According to GW (G0W0 from PBEsol), rock-salt CaS (Fm-3m) has a calculated minimum direct band gap of 4.910 eV. In the lab, it shows a smallest direct gap of 5.34 eV (NaCl type, single crystal, 2 K, direct gap at X point).

At the revPBE level, GeSi₃ (Fmm2) (+2% uniaxial deformation along [100], cell otherwise fixed) shows a calculated minimum direct band gap of 0.231 eV.

According to HSE06@PBE, potassium lanthanum sulfide (KLaS₂) (R3̄m) (ε_biax = +1.5% in the (0001) plane) has a calculated minimum direct band gap of 3.935 eV.

At the HSE06 level, Mg2Si (Fm-3m) (-1.5% uniaxial strain along [110]) shows a calculated minimum direct band gap of 2.558 eV. Measurements on unstrained Mg2Si (Fm-3m) find a smallest direct gap of 2.17 eV.

At the GFN1-xTB (tight binding) level, zincblende boron phosphide (under uniaxial strain of +0.8% in the [001] direction) shows a calculated minimum direct band gap of 3.128 eV. In the lab, BP (F-43m) shows a smallest direct gap of 4.25 eV (film, photo- and electroreflectance).

According to GLLB-SC, B3 zinc oxide has a calculated minimum direct band gap of 2.184 eV. When it is measured, the band gap is 3.27 eV (zinc blende).

At the PBEsol level, strontium fluoride (SrF₂) (Fm3̄m) (lattice parameters set to HgF₂ values) shows a calculated minimum direct band gap of 7.571 eV.

At the r²SCANh level, KLiTe (P4/nmm) (under 2 GPa pressure) shows a calculated minimum direct band gap of 4.085 eV.

At the PBE level, calcium magnesium nitride (CaMg₂N₂) (P3̄m1) shows a calculated minimum direct band gap of 2.191 eV. In the lab, it shows a band gap of 3.25 eV (powder, optical reflectance).

At the PBEsol level, zincblende gallium phosphide (F4̄3m) shows a calculated minimum direct band gap of 1.819 eV. Measurements on GaP (F-43m) find a smallest direct gap of 2.78 eV (zincblende, 300 K).

According to HSE06@PBE, cristobalite-like boron phosphate (under 16 GPa pressure) has a calculated minimum direct band gap of 10.62 eV.

At the PBE level, delafossite LaCuO₂ (R3̄m) (under 16 GPa pressure) shows a calculated minimum direct band gap of 2.441 eV.

According to r²SCAN+D3(BJ), GaAlN₂ (P3m1) (ε_biax = +1.2% in the (0001) plane) has a calculated minimum direct band gap of 3.380 eV.

According to GW (G0W0 from PBEsol), antifluorite sodium sulfide (Fm3̄m) has a calculated minimum direct band gap of 4.226 eV.

At the PBE0@PBE level, 2H-LiNbS₂ (P6₃/mmc) (under 12 GPa pressure) shows a calculated minimum direct band gap of 2.798 eV.

At the PBE level, cubic strontium chloride (+1% biaxial (110) strain at constant perpendicular cell length) shows a calculated minimum direct band gap of 5.495 eV. Measurements on unstrained SrCl2 (Fm-3m) find a band gap of 7.5 eV.